Simulation summary

r2SCAN gives La2Y2Al2O9 (P3m1) a density ρ of 5.545 g/cm3, an avg. NN distance r_NN of 2.142 Å, a length of lattice vector a of 3.604 Å, a c of 17.40 Å and an average distance from the Al site to its 4 nearest neighbors of 2.017 Å.
PBEsol predicts that Sc4YN5 (R-3m) has a density ρ of 4.787 g/cm3, an avg. NN distance r_NN of 2.264 Å, a length of lattice vector a of 3.215 Å, a c of 39.38 Å and an average distance from the Y site to its 6 nearest neighbors of 2.355 Å.
PBEsol gives hexagonal GaInO3 (P63/mmc) a density ρ of 6.671 g/cm3, an avg. NN distance r_NN of 1.992 Å, a length of lattice vector a of 3.329 Å, a c of 12.06 Å and an average distance from the Ga site to its 5 nearest neighbors of 1.938 Å. Experiment gives GaInO3 (P63/mmc) a = 3.31, c = 12.039 Å (database record of J. Inorg. Nucl. Chem. 30).
PBEsol predicts that HfSnO4 (P21/c) has a density ρ of 8.085 g/cm3, an avg. NN distance r_NN of 2.068 Å, a length of lattice vector a of 5.788 Å, a unit-cell parameter b of 4.797 Å, a c of 5.770 Å and a lattice angle β of the conventional cell of 112.2 deg.
rVV10 predicts that SnGeS4 (P-3m1) has a density ρ of 4.019 g/cm3, an avg. NN distance r_NN of 2.547 Å, a length of lattice vector a of 3.619 Å, a c of 11.64 Å and an average distance from the S site to its 3 nearest neighbors of 2.547 Å.
PBE predicts that chalcopyrite ZnSnP2 (I-42d) has a density ρ of 4.395 g/cm3, an avg. NN distance r_NN of 2.437 Å, a length of lattice vector a of 5.702 Å, a c of 11.44 Å and an average distance from the Sn site to its 4 nearest neighbors of 2.547 Å. Experimentally, ZnSnP2 (I-42d) has a density of 4.52 g/cm³ (chalcopyrite, 298 K, X-ray) and a = 5.65, c = 11.3 Å (chalcopyrite, 298 K).
PBE predicts that LaAl2P (P6222) has a density ρ of 4.211 g/cm3, an avg. NN distance r_NN of 2.656 Å, a length of lattice vector a of 6.022 Å, a c of 8.431 Å and an average distance from the P site to its 4 nearest neighbors of 2.451 Å.
PBE gives In2AlNSb2 (C2/m) a density ρ of 5.643 g/cm3, an avg. NN distance r_NN of 2.349 Å, a length of lattice vector a of 6.227 Å, a unit-cell parameter b of 6.053 Å, a c of 16.21 Å and a lattice angle β of the conventional cell of 97.85 deg.
LDA gives Cd2SnGeO6 (R3) a density ρ of 7.170 g/cm3, an avg. NN distance r_NN of 1.980 Å, a length of lattice vector a of 5.283 Å, a c of 14.72 Å and a d_avg (Cd site to first-shell neighbours) of 2.263 Å.
PBEsol predicts that Ta2O5 (Pbam) has a density ρ of 6.019 g/cm3, an avg. NN distance r_NN of 1.864 Å, a length of lattice vector a of 5.709 Å, a unit-cell parameter b of 11.95 Å, a c of 3.574 Å and a minimum nearest-neighbour distance for Ta of 1.821 Å. In experiments on Ta2O5 (α, orthorhombic (low)), the density is 8.3 g/cm³.
PBEsol predicts that B4N3Sb (Pmm2) has a density ρ of 5.105 g/cm3, an avg. NN distance r_NN of 1.726 Å, a length of lattice vector a of 2.659 Å, a unit-cell parameter b of 6.479 Å, a c of 3.909 Å and an average distance from the Sb site to its 4 nearest neighbors of 2.302 Å.
PBE gives ZrSiO4 (P21) a density ρ of 2.885 g/cm3, an avg. NN distance r_NN of 1.759 Å, a length of lattice vector a of 5.990 Å, a unit-cell parameter b of 4.251 Å, a c of 8.288 Å and a lattice angle β of the conventional cell of 90.03 deg. In experiments on ZrSiO4 (phase not stated), the density is 4.7 g/cm³.
LDA gives Sr2NbTiO6 (P4/mmm) a density ρ of 5.636 g/cm3, an avg. NN distance r_NN of 2.105 Å, a length of lattice vector a of 3.932 Å, a c of 7.852 Å and an average distance from the Nb site to its 6 nearest neighbors of 1.970 Å.
rev-vdW-DF2 gives GeS (R3m) a density ρ of 4.251 g/cm3, an avg. NN distance r_NN of 2.559 Å, a length of lattice vector a of 3.798 Å, a c of 9.821 Å and a minimum nearest-neighbour distance for Ge of 2.559 Å. Experimentally, GeS (amorphous) has a density of 3.31 g/cm³ (red-brown form, specific gravity).
PBEsol predicts that LaIn2N3 (P-3m1) (P-3m1 ordering, 17% unlike pairs) has a density ρ of 7.948 g/cm3, an avg. NN distance r_NN of 2.413 Å, a length of lattice vector a of 3.453 Å and a c of 16.62 Å.
PBEsol gives Li2RhInO4 (P-3m1) a density ρ of 4.916 g/cm3, an avg. NN distance r_NN of 1.855 Å, a length of lattice vector a of 3.218 Å, a c of 11.13 Å and an average distance from the In site to its 6 nearest neighbors of 2.180 Å.
PBEsol predicts that SbTe (Fm-3m) has a density ρ of 6.825 g/cm3, an avg. NN distance r_NN of 3.119 Å, a length of lattice vector a of 6.237 Å and an average distance from the Sb site to its 6 nearest neighbors of 3.119 Å.
PBE predicts that ScAs (F-43m) has a density ρ of 3.481 g/cm3, an avg. NN distance r_NN of 2.648 Å, a length of lattice vector a of 6.116 Å and an average distance from the As site to its 4 nearest neighbors of 2.648 Å.
PBEsol gives FeNiB2 (Imma) a density ρ of 7.290 g/cm3 and an avg. NN distance r_NN of 1.934 Å.
PBE predicts that rutile VO2 has a density ρ of 4.602 g/cm3, an avg. NN distance r_NN of 1.925 Å, a length of lattice vector a of 4.588 Å, a c of 2.843 Å and a minimum nearest-neighbour distance for V of 1.925 Å. In experiments on it, the density is 4.65 g/cm³ (C4 (rutile type)) and a = 4.53, c = 2.869 Å (rutile, tetragonal high-temperature phase).
PBE gives SnIBr (P4/nmm) a density ρ of 4.913 g/cm3, an avg. NN distance r_NN of 3.274 Å, a length of lattice vector a of 5.392 Å, a c of 7.568 Å and an average distance from the Sn site to its 8 nearest neighbors of 3.295 Å.
PBEsol gives BaAg2Se2 (P-3m1) a density ρ of 6.647 g/cm3, an avg. NN distance r_NN of 2.809 Å, a length of lattice vector a of 4.476 Å, a c of 7.357 Å and an average distance from the Se site to its 4 nearest neighbors of 2.711 Å.
PBE gives V6SnSb (Pm-3) (biaxially strained by -2% in the (110) plane) a density ρ of 7.632 g/cm3, an avg. NN distance r_NN of 2.498 Å, a shortest V nearest-neighbour distance of 2.387 Å, a distance from V to its farthest first-shell neighbor of 3.106 Å and a strain perpendicular to the (110) plane of 2.146 %.
PBE+D3(BJ) gives Al2TeSe (R3m) a density ρ of 3.951 g/cm3, an avg. NN distance r_NN of 2.549 Å, a length of lattice vector a of 3.902 Å and an average distance from the Al site to its 4 nearest neighbors of 2.565 Å.
PBE predicts that GaAl (R-3m) has a density ρ of 4.612 g/cm3, an avg. NN distance r_NN of 2.882 Å, a length of lattice vector a of 2.938 Å and a minimum nearest-neighbour distance for Ga of 2.882 Å.
PBEsol gives MgZnTe2 (P3m1) a density ρ of 4.678 g/cm3, an avg. NN distance r_NN of 2.680 Å, a length of lattice vector a of 4.399 Å, a c of 21.92 Å and an average distance from the Zn site to its 4 nearest neighbors of 2.664 Å.
PBEsol gives CuAsO2 (P4mm) a density ρ of 6.019 g/cm3, an avg. NN distance r_NN of 2.012 Å, a length of lattice vector a of 3.942 Å, a c of 3.026 Å and an average distance from the As site to its 4 nearest neighbors of 2.074 Å.
PBE gives GaN (P-6m2) a density ρ of 6.743 g/cm3, an avg. NN distance r_NN of 2.181 Å, a length of lattice vector a of 2.978 Å, a c of 2.684 Å and a minimum nearest-neighbour distance for Ga of 2.181 Å. Measurements on GaN (hexagonal, P63mc) find a density of 6.1 g/cm³ (293 K).
PBEsol predicts that PbSi3CGe3 (Pmm2) has a density ρ of 5.357 g/cm3, an avg. NN distance r_NN of 2.182 Å, a length of lattice vector a of 3.882 Å, a unit-cell parameter b of 7.610 Å, a c of 5.470 Å and an average distance from the Pb site to its 2 nearest neighbors of 2.363 Å.
PBE gives Li2HgSi2O6 (R-3) a density ρ of 4.130 g/cm3, an avg. NN distance r_NN of 1.726 Å, a length of lattice vector a of 5.345 Å and an average distance from the Hg site to its 6 nearest neighbors of 2.419 Å.
r2SCAN+D3(BJ) predicts that Ga2NP (P3m1) has a density ρ of 5.259 g/cm3, an avg. NN distance r_NN of 2.106 Å, a length of lattice vector a of 3.411 Å, a c of 17.34 Å and a d_avg (Ga site to first-shell neighbours) of 2.132 Å.
LDA predicts that NiFe (Pm-3m) has a density ρ of 8.969 g/cm3, an avg. NN distance r_NN of 2.397 Å, a length of lattice vector a of 2.768 Å and an average distance from the Ni site to its 8 nearest neighbors of 2.397 Å. When NiFe (tetrataenite, P4/mmm) is measured, the density is 8.275 g/cm³ (calculated from cell).